Computed values

r²SCAN+U predicts that Cs2NpO2(SO4)2 (P21/c) has an E above hull of 0.0 meV/atom and a mass density of 4.42 g cm⁻³.

r2SCAN predicts that La2IrGa3 (Fmmm, No. 69) has an interband ε_2 at 3 eV of 11 and an interband ε_2 at 5 eV of 8.4.

r2SCAN predicts that LaZn2Ga2 (I4/mmm) has an interband ε_2 at 0.5 eV of 15, an interband ε_2 at 0.75 eV of 22, an interband ε_2 at 1 eV of 30, an interband ε_2 at 1.25 eV of 28, an interband ε_2 at 1.5 eV of 23 and an interband ε_2 at 2 eV of 23.

r2SCAN predicts that LaScPt2Si2 (P-3m1) has an average volume per atom of 19.2 Å3/atom.

r2SCAN gives Au5Zn4Ge (P4/mmm, No. 123) a mass density of 13.6 g cm⁻³.

r2SCAN gives Sc2Ni6Si (P-3m1, No. 164) an interband ε_2 at 3 eV of 12 and an interband ε_2 at 5 eV of 6.7.

r2SCAN predicts that Sc7Co2S2 (Imm2) has a Sc-3d N(E_F) per eV per Sc atom of 0.66, a Co-3d N(E_F) per eV per Co atom of 0.41 and a S-3p N(E_F) per eV per S atom of 0.022.

r2SCAN gives YFe6Al6 (Immm) a product of resistivity and electron mean free path along the least favourable axis of 30.6 ×10⁻¹⁶ Ω m² and a degree of transport spin polarisation of 51 %.

r²SCAN+rVV10 predicts that Sr2NiPt (R3m) has a logarithmic volume derivative of the magnetic moment of 4.70 and a bulk modulus (K) of 29.0 GPa.

r2SCAN predicts that ordered Ba0.5Sr0.5PdZn (P-3m1, No. 164) has a modulus of rigidity of 19.8 GPa, a modulus of elasticity in tension of 52.5 GPa, a Poisson's ratio (μ) of 0.33, a mass density of 6.24 g cm⁻³, a bulk modulus (K) of 48.7 GPa and a universal elastic anisotropy (A_U) of 0.33.

GW (G0W0@r²SCAN) gives Al2CO (R-3m, No. 166) a theoretical band-gap energy of 2.30 eV.

r²SCAN+SOC predicts that TiVFeRu (P4mm, No. 99) has a spin magnetization of 0.17 T.

HSE06 gives Cd2PoSe (P-4m2, No. 115) a theoretical minimum vertical gap between the valence and conduction bands of 0.52 eV and a theoretical band gap with SOC of 0.00 eV.

As measured, UCoGa5 (P4/mmm) has a volume of 17.21 Å³/atom (diffraction). r2SCAN predicts that UCoGa5 (P4/mmm) has an average volume per atom of 17.1 Å3/atom.

r²SCAN+U predicts that NaMgCrCl6 (P-31c, No. 163) has a magnetization M of 0.33 μB/atom.

r2SCAN predicts that Ba4AgZr3O12 (Im-3m, No. 229) has a per-atom electron population of the occupied Ag(4d) states of 8.9, an occupied Ag 4d band center relative to the Fermi level of -5.12 eV, a per-atom electron population of the occupied Ba(5p) states of 5.9, an occupied Ba 5p band center relative to the Fermi level of -11.08 eV, a per-atom electron population of the occupied Zr(4d) states of 1.9 and an occupied Zr 4d band center relative to the Fermi level of -3.28 eV.

r2SCAN predicts that Sc4Mg3In2 (P-3m1, No. 164) has a mean atoms-in-molecules (AIM) charge on Sc of 0.99 e and a mean atoms-in-molecules (AIM) charge on In of -2.85 e.

r2SCAN gives ScTa2C3 (Immm, No. 71) a ΔE_f of -0.83 eV per atom.

r²SCAN+U shifted to the HSE06 gap gives Ca2CrO4 (Pna21, No. 33) a direct absorption edge (α = 1 μm⁻¹) of 3.65 eV, a theoretical optical absorption onset relative to E_g of 0.02 eV, a direct absorption edge (α = 10 μm⁻¹) of 5.29 eV, an absorption coefficient at 589 nm from direct transitions of 0.00 per μm and an ideal PCE at 0.5 μm absorber thickness (direct transitions only) of 0.7 %.

r2SCAN gives ZrMnC (P-62m, No. 189) (remark: metallic, and in good metals electrons carry most of the heat) a B/G of 1.93, a v_l of 6.57 km/s, a S-wave velocity V_S of 3.64 km/s, a mean sound speed of 4.05 km/s, a Debye temp. of 523 K and a lower limit of lattice thermal conductivity of 1.4 W/m-K.

r²SCAN+rVV10 gives CsNa2Pu2Br7 (I4/mmm, No. 139) a NN Pu–Br separation of 2.92 Å, a NN Na–Br separation of 2.96 Å and a NN Cs–Br separation of 4.09 Å.

r2SCAN gives parahopeite (Zn3(PO4)2·4H2O) an average electron effective mass of 0.46 m_0.

r2SCAN predicts that Pt6ZnBi (P4/mmm, No. 123) has an average volume per atom of 16.1 Å3/atom.

r²SCAN+rVV10 predicts that C3H5KN2O5 (Pnnm, No. 58) has a ΔE_f of -1.00 eV per atom.

Experiment gives ZrS2 (P-3m1) a density of 3.87 g/cm³ (hexagonal) and a bulk modulus of 32.7 GPa (powder, synchrotron XRD without pressure medium). r²SCAN+rVV10 predicts that 1T-ZrS2 (P-3m1) has a modulus of rigidity of 25.7 GPa, a modulus of elasticity in tension of 62.7 GPa, a Poisson's ratio (μ) of 0.22, a mass density of 3.76 g cm⁻³, a bulk modulus (K) of 29.1 GPa and a universal elastic anisotropy (A_U) of 5.2.

r2SCAN predicts that Pt2NbGe (Pmma) has a N(E_F) including spin-orbit coupling of 0.57 per eV per atom.

r2SCAN gives Sc2PdGa (P4/mmm, No. 123) an average volume per atom of 18.3 Å3/atom.

HSE06 predicts that SrTiF6 (R-3m, No. 166) has a theoretical minimum vertical gap between the valence and conduction bands of 6.71 eV and a theoretical band gap with SOC of 6.58 eV.

r2SCAN predicts that Mg16InAl12 (I-43m, No. 217) has an average volume of magnesium atoms by Bader partitioning of 8.5 Å^3, an average volume of indium atoms by Bader partitioning of 25.1 Å^3 and an average volume of aluminum atoms by Bader partitioning of 34.7 Å^3.

r2SCAN predicts that CoNiGe2 (Pmc21) has a g(E_F) of 0.23 per eV per atom.

r2SCAN predicts that Mn3FeN (Cmmm, No. 65) has a per-atom electron population of the occupied Mn(3d) states of 5.6, an occupied Mn 3d band center relative to the Fermi level of -2.76 eV, a per-atom electron population of the occupied Fe(3d) states of 6.7, an occupied Fe 3d band center relative to the Fermi level of -2.71 eV, a per-atom electron population of the occupied N(2p) states of 4.4 and an occupied N 2p band center relative to the Fermi level of -6.07 eV.

r²SCAN+rVV10 gives Ca6N2Te3 (I4/mmm, No. 139) a theoretical lowest direct bandgap including spin-orbit interaction of 1.34 eV.